γ-O2Te, ε = +2% along [001], all other strain components zero | PBEsol | theoretical smallest direct gap 2.993 eV [measured: unstrained O2Te (alpha-O2Te (paratellurite), P41212): smallest direct gap 3.79 eV (powder, diffuse reflectance spectroscopy)]
rutile GeO2, +0.5% strain applied along the [100] axis | PBE0@PBE | theoretical smallest direct gap 4.167 eV [measured: unstrained GeO2 (rutile, P42/mnm): band gap 4.68 eV (10 K, optical absorption)]
BrHSeZr (R3m) | GW (G0W0@HSE06) | theoretical smallest direct gap 3.172 eV
As4B2GaIn (Cm), at 5 GPa | SCAN | theoretical smallest direct gap 0.423 eV
BiMg2N4Sb (Pmn2_1) | DD-RSH-CAM | theoretical smallest direct gap 2.527 eV
Bi2HfO6Pb (R3) | HSE06 | theoretical smallest direct gap 3.574 eV
Br3CF (Pnma), at 4.5 GPa | DD-RSH-CAM | theoretical smallest direct gap 5.915 eV
Ba2HfS4 (Pbam) | LDA | theoretical smallest direct gap 1.260 eV
Y2Zr2Se7 (C2/m) | SCAN0 | theoretical smallest direct gap 2.789 eV
CsF6In2K (R3) | RS-DDH | theoretical smallest direct gap 5.780 eV
C5RuSe5 (C2/c) | GW (G0W0@r²SCAN) | theoretical smallest direct gap 2.305 eV
Cd2MgO5Zn2 (P1), -1% isotropic strain within the (001) plane | HSE06 | theoretical smallest direct gap 1.950 eV
AlCaInSe4 (I-4), -1% isotropic strain within the (100) plane | B3PW91 | theoretical smallest direct gap 3.730 eV
C2H10BN (P2_1/c), at 1.5 GPa | rVV10 | theoretical smallest direct gap 6.392 eV
C2H9N11O8 (C2/c), at 1 GPa | HSE06+D3(BJ) | theoretical smallest direct gap 4.702 eV | hole mass (harmonic mean over directions) 3.886 m_e
CdSe3Te2Zn4 (Cm), -0.8% isotropic strain within the (001) plane | HSE06 | theoretical smallest direct gap 1.643 eV | energy relative to the unstrained cell 0.850 meV/atom | mean in-plane stress, positive in tension -0.646 GPa